First-principles data

compound, space group, case, observed, method, remark, result
BaV2O5(SeO3), Pnma, on the r2SCAN structure, "band gap 2.13 eV (powder, UV-vis diffuse reflectance)", DD-r²SCANH with spin-orbit coupling, -, calculated direct gap Eg^dir 4.15 eV
zirconium triiodide, Pmmn, -, ZrI3 (P63/mcm): volume 37.78 Å³/atom (diffraction), revPBE+D3, -, mean atomic volume 35.4 Å³ per atom
tetragonal barium titanate, -, -, volume 12.86 Å³/atom (diffraction), RPBE, -, mean atomic volume 14.1 Å³ per atom
strontium tetraborate, Pmn21, -, "a = 10.706, b = 4.431, c = 4.237 Å (diffraction, on the paper's own axes)", DFT (r2SCAN), -, unit cell dimension a 10.719 angstrom; unit cell dimension b 4.429 angstrom; length of lattice vector c 4.238 angstrom
akimotoite (magnesium metasilicate), -, -, "MgSiO3 (enstatite, Pbca): band gap 8.8 eV (300 K, normal-incidence specular reflectance)", rVV10, -, calculated direct gap Eg^dir 5.72 eV
SmPO4, P21/c, -, -, RPBE, 4f levels left out, calculated direct gap Eg^dir 5.78 eV
CsGdCdSe3, Cmcm, -, -, hybrid DFT (HSE06), in its own antiferromagnetic order, net magnetization 0.00 μB/atom
YbIn3, Pm-3m, -, volume 24.60 Å³/atom (diffraction), BEEF-vdW, -, mean atomic volume 26.2 Å³ per atom
KV2O4(IO3)3, Ima2, -, "a = 14.136, b = 10.201, c = 8.064 Å (293 K, diffraction, on the paper's own axes)", LAK, -, unit cell dimension a 13.875 angstrom; unit cell dimension b 10.367 angstrom; length of lattice vector c 8.235 angstrom
millerite (NiS), R3m, -, -, HSE06+D3, D3 may have made this false, net magnetization 0.02 μB/atom
Nd10OSe14, I41/acd, -, "a = 15.598, c = 20.629 Å (293 K, diffraction)", vdW-DF-cx, -, unit cell dimension a 15.568 angstrom; length of lattice vector c 20.549 angstrom
beta-potassium borohydride, -, -, "KBH4 (cubic, Fm-3m): formation enthalpy -227 kJ/mol", DFT (LDA), -, E_f -0.48 eV/atom
pyrophanite (MnTiO3), R-3, -, "highest zone-centre phonon 684 cm⁻¹ (ilmenite, ceramic, 300 K, Raman spectroscopy)", PBE0, without LO-TO splitting, ω_max(Γ) 702 cm⁻¹
antifluorite Be2B, Fm-3m, -, formation enthalpy -16.7 kcal/mol (298 K), PBE0, -, E_f 0.11 eV/atom
zinc telluride, -, -, "formation enthalpy -120 kJ/mol (298 K, thermochemical tables)", "HSE06, corrected for spin-orbit coupling", -, E_f -0.61 eV/atom
Ca3Al2Si3O12, Ia-3d, -, "formation enthalpy -6636.3 kJ/mol (grossular, 298.15 K)", vdW-DF-cx, -, E_f -3.19 eV/atom
B2 cesium iodide, -, -, zone-centre TO phonon 63.7 cm⁻¹ (table mostly at 300 K), PBE+D3, -, TO phonon frequency at Γ 57.9 cm⁻¹
BiMg2VO6, Pnma, -, -, HSEsol, -, calculated band gap Eg 4.60 eV
1T-titanium diselenide, P-3m1, -, -, PBE+D3, -, E_f -1.12 eV/atom
NaCl-type thorium monocarbide, -, -, "formation enthalpy -29.6 kcal/mol (298.15 K, combustion calorimetry)", vdW-DF2, -, E_f -0.40 eV/atom
NdAlGe, I41md, -, -, DFT (r2SCAN), -, E_f -0.78 eV/atom
K2Au2SnS4, P-1, -, volume 26.85 Å³/atom (diffraction), revPBE+D3, -, mean atomic volume 26.1 Å³ per atom
"manganese(II,III) oxide", I41/amd, -, -, rVV10, -, G (polycrystalline average) 41.5 GPa; E (polycrystalline average) 112 GPa; polycrystalline Poisson's ratio ν 0.353; elastic constant C11 237 GPa; elastic constant C12 91.3 GPa; elastic constant C13 95.3 GPa
Tl2Hg3Te4, C2/c, geometry optimized at the r²SCAN+rVV10 level, optical gap 0.9 eV (at an unstated temperature), "G0W0 from r²SCAN, plus r²SCAN's shift by spin-orbit coupling", -, calculated band gap Eg 1.28 eV